DFT results

RPBE gives SrRuO3 (I4/mcm) an atomic volume of 12.8 Å³ per atom. When SrRuO3 (Pnma) is measured, the volume is 12.08 Å³/atom (diffraction).

rigid-ion Morse (force field) gives strontium titanium trioxide (P4mm, No. 99) (at 10 GPa) an atomic volume of 11.5 Å³ per atom. Measurements on SrTiO3 (Pm-3m) at ambient pressure find a volume of 11.91 Å³/atom (diffraction).

PBE predicts that InGa$_{2}$PAs$_{2}$ (P3m1, No. 156) has an atomic volume of 24.6 Å³ per atom.

rigid-ion Morse (force field) predicts that Sn$_{3}$SiO$_{8}$ (R$\bar{3}$, No. 148) (+0.8% biaxial strain in the (0001) plane) has an atomic volume of 10.4 Å³ per atom.